Simulation summary

According to r2SCAN meta-GGA, PdZrS2 (P3m1) has a formation energy per atom of -1.27 eV per atom.
At the r2SCAN+rVV10 level, Pd2RhTe2 (P-3m1) shows a formation energy per atom of -0.15 eV per atom.
According to r2SCAN meta-GGA, orthorhombic NbNaB$_{2}$O$_{6}$ (Pna2$_{1}$) has a formation energy per atom of -2.64 eV per atom.
At the r2SCAN+rVV10 level, orthorhombic PdRb$_{2}$Se$_{2}$ (Immm) shows a formation energy per atom of -1.05 eV per atom.
At the HSE06 hybrid DFT level, Ag2F (P-4m2) shows a formation energy per atom of -0.69 eV per atom. In the lab, Ag2F (P-3m1) shows a formation enthalpy of -211 kJ/mol, or -0.729 eV/atom (298.15 K).
According to r2SCAN meta-GGA, tetragonal Al$_{2}$RuFe (I4/mmm) has a formation energy per atom of -0.47 eV per atom.
According to r2SCAN meta-GGA, tetragonal MnEuSbF (P4/nmm) has a formation energy per atom of -2.00 eV per atom.
According to r2SCAN meta-GGA, tetragonal TaHfSi (P4/nmm) has a formation energy per atom of -0.70 eV per atom.
At the r2SCAN+rVV10 level, cubic BiCs$_{3}$ (Fm-3m) shows a formation energy per atom of -0.54 eV per atom.
At the r2SCAN+U level, monoclinic Al$_{3}$Ni$_{4}$Li$_{3}$O$_{10}$ (P2/m) shows a formation energy per atom of -2.31 eV per atom.
According to r2SCAN meta-GGA, rhombohedral PtNi (R-3m) has a formation energy per atom of -0.11 eV per atom. In the lab, PtNi (P4/mmm) shows a formation enthalpy of -19 kJ/mol (298 K, calorimetry).
At the r2SCAN+U level, MnGeO3 (C2/m) shows a formation energy per atom of -1.91 eV per atom.
According to r2SCAN meta-GGA, cubic TaGaPb$_{2}$O$_{6}$ (Fm-3m) (without spin polarization) has a formation energy per atom of -2.12 eV per atom.
According to r2SCAN+rVV10, trigonal TcCdBr$_{6}$ (P312) has a formation energy per atom of -0.75 eV per atom.
At the r2SCAN+rVV10 level, monoclinic PbCs$_{2}$BrF$_{5}$ (Cm) shows a formation energy per atom of -2.42 eV per atom.
At the r2SCAN meta-GGA level, CaCu2Ga (R-3m) shows a formation energy per atom of -0.29 eV per atom.
At the r2SCAN meta-GGA level, Mn2Fe3CoB2 (Amm2) shows a formation energy per atom of -0.25 eV per atom.
According to r2SCAN meta-GGA, tetragonal Sc$_{3}$As$_{2}$ (P4/mbm) has a formation energy per atom of -1.28 eV per atom.
At the HSE06 hybrid DFT level, hexagonal CuKSe (P6$_{3}$/mmc) shows a formation energy per atom of -0.84 eV per atom.
At the GGA-PBE level, cubic Pt$_{3}$V (Pm-3m) shows a formation energy per atom of -0.44 eV per atom. Experimentally, Pt3V (I4/mmm) has a formation enthalpy of -110 kJ/mol (direct synthesis calorimetry at 1473 K).
At the r2SCAN+U+rVV10 level, trigonal MnAgSbBr$_{6}$ (P312) shows a formation energy per atom of -0.80 eV per atom.
At the GGA-PBE level, tetragonal Ru$_{4}$LaB$_{4}$ (P4$_{2}$/n) shows a formation energy per atom of -0.47 eV per atom.
According to r2SCAN+rVV10, CuGaTe2 (Pna21) has a formation energy per atom of -0.31 eV per atom. When CuGaTe2 (I-42d) is measured, the formation enthalpy is -168.2 kJ/mol.
According to GGA-PBE, Pd3Sn7Sb2 (P-3m1) has a formation energy per atom of -0.26 eV per atom.